Computed values

| Compound | Space group | Case | measured | Theory | Remark | Result |
|---|---|---|---|---|---|---|
| ordered PbS₀.₅Se₀.₅ | R-3m | - | PbS0.5Se0.5 (alloy, Fm-3m): band gap 0.33 eV (300 K) | PBE | - | calculated widest gap near the Fermi level 0.280 eV; calculated gap between filled and empty levels 0.280 eV |
| WMo₂S₆ | Cm | two-dimensional (2D) nanosheet, 1 layer | - | HSE06 | - | calculated smallest direct gap 2.203 eV |
| (10-10) ordered W₀.₅Mo₀.₅N surface | P-3m1 | 9.8 Å film | - | PET-OMAD-S (machine-learned potential) | - | surface energy 1.96 J/m2 |
| chalcopyrite AgGaS₂ | I-42d | - | formation enthalpy -302.8 kJ/mol (298 K, EMF) | PBE | doubtful: it includes the strain energy of another functional's geometry | formation energy -0.50 eV/atom |
| In₂GaAl₃N₆ | P3m1 | - | - | r²SCAN | - | calculated widest gap near the Fermi level 2.625 eV; calculated gap between filled and empty levels 2.625 eV |
| LaLuTaNbO₈ | P2 | - | - | MACE-MPA-0 (machine-learned potential) | - | highest zone-centre vibration of the computed cell 763.5 cm⁻¹; energy of mixing from Lu2TaNbO8 and La2TaNbO8 in the P2 structure 22.35 meV/atom |
| hexagonal FeGe | - | neutral germanium self-interstitial, 36-atom cell, Ge-rich | - | PET-OMat-S (machine-learned potential) | - | formation energy 1.55 eV |
| (001) scheelite-type HfSiO₄ surface | I4₁/a | 7.9 Å film | - | CHGNet 0.3.0 (machine-learned potential) | - | surface energy 0.68 J/m2 |